* UZrO₄ [P1̄]: r2SCAN (remark: the magnetic order is undecided) maximum local magnetic moment 1.68 μ_B, magnetization 0.00 T, lowest energy among non-FM spin configurations, referenced to FM 0.0 meV per magnetic atom
* MnCu3Ge [P4/nmm]: PBE maximum local magnetic moment 3.29 μ_B, magnetization 0.00 T, absolute value of the spin polarization at EF 0.0 %, lowest energy among non-FM spin configurations, referenced to FM -197 meV per magnetic atom
* Cr₄O₅(OH)₃ [Cm]: r²SCAN+U (remark: the magnetic order is undecided) maximum local magnetic moment 2.42 μ_B, lowest energy among non-FM spin configurations, referenced to FM 3.2 meV per magnetic atom
* CsFeO2 [Immm]: r²SCAN+U maximum local magnetic moment 3.61 μ_B, magnetization 0.00 T, lowest energy among non-FM spin configurations, referenced to FM -206 meV per magnetic atom; vs observed: CsFeO2 (Pbca): ordered moment 3.9 μB (for Fe, neutron powder diffraction)